CsCl-type LiAg (space group Pm-3m), (110) surface, 13.2 Å film
functional: LDA (VWN)
remark: doubtful
mean density of states in a window of roughly ±0.2 eV centred on E_F: 0.312 states/eV per atom

LiRuGa2 (space group Fm-3m, no. 225)
functional: DFT (LDA)
mean density of states in a window of roughly ±0.2 eV centred on E_F: 0.428 states/eV per atom
average Fermi velocity: 7.049 10⁵ m/s

Cd5SSe2Te2 (11-20) (space group R3m, no. 160), slab thickness = 8.9 Å
functional: DFT-PBEsol
calculated bandgap energy: 1.3 eV

InLiO (1 1 0) (space group P4/mmm, no. 123), slab thickness = 6.4 Å
functional: DFT-PBE
mean density of states in a window of roughly ±0.2 eV centred on E_F: 0.179 states/eV per atom

TaNb2N3, slab cut parallel to the (10-10) plane, t_film ≈ 7 Å, surface ∥ parent {11-20}_hex
functional: HSEsol
calculated bandgap energy: 0.0 eV

WGeSi (space group I4mm, no. 107), neutral Si-on-Ge antisite (Si_Ge), 27-atom host supercell
functional: DFT-r2SCAN
mean density of states in a window of roughly ±0.4 eV centred on E_F: 0.160 states/eV per atom

rock-salt ZrN (space group Fm-3m, no. 225), neutral native N interstitial (N_i), Zr-rich limit, 32-atom supercell
functional: PET-MAD-S 1.6 (machine-learned potential)
energy of formation: 7.0 eV

InGaSe2 (space group P-3m1, no. 164), isolated sheet, 1-layer
functional: DFT (LDA)
remark: doubtful
valence band maximum below the vacuum level: 6.3 eV

chalcopyrite ZnSiP2 (space group I-42d, no. 122)
functional: DFT (LDA)
ΔH_f: -0.3 eV/atom
observed: formation enthalpy = -123.9 kJ/mol

In5GaN6 (space group P3m1, no. 156), neutral N monovacancy (V_N) (site 6 of 6), supercell size: 36 atoms, reference: pure elements
functional: DFT-PBEsol
energy of formation: 1.8 eV

MgHg2ZnS4 (space group Pmm2), As substituting for S (next to 4 Hg), 25% As
functional: DFT-PBE
calculated occupied-unoccupied gap: 0.000 eV

Th2Ga (1 0 1) (space group I4/mcm, no. 140), slab thickness = 9.1 Å
functional: DFT-r2SCAN
mean nearest-neighbor separation: 3.050 Å
separation of the film's two opposite outermost atomic planes: 7.421 Å
shortest nearest-neighbor distance: 2.894 Å

Y3Ag2 (space group P4/mbm, no. 127)
functional: DFT-PBE
mean density of states in a window of roughly ±0.2 eV centred on E_F: 1.447 states/eV per atom

TiTaAl6 (space group Cmmm, no. 65), Sn substitutional on Al (Sn_Al) (site 3 of 3), substitution level 1/24
functional: DFT-r2SCAN
substitution energy E_sub: 1.1 eV

BaAu5 (space group P6/mmm, no. 191)
functional: DFT-r2SCAN
remark: doubtful
atomic volume: 23 Å3/atom
observed: volume = 21.23 Å³/atom (diffraction)

Ba2Bi2O2Se3 (0 1 0) (space group C2/m, no. 12), slab thickness = 8.3 Å
functional: DFT-PBEsol
EA: 3.0 eV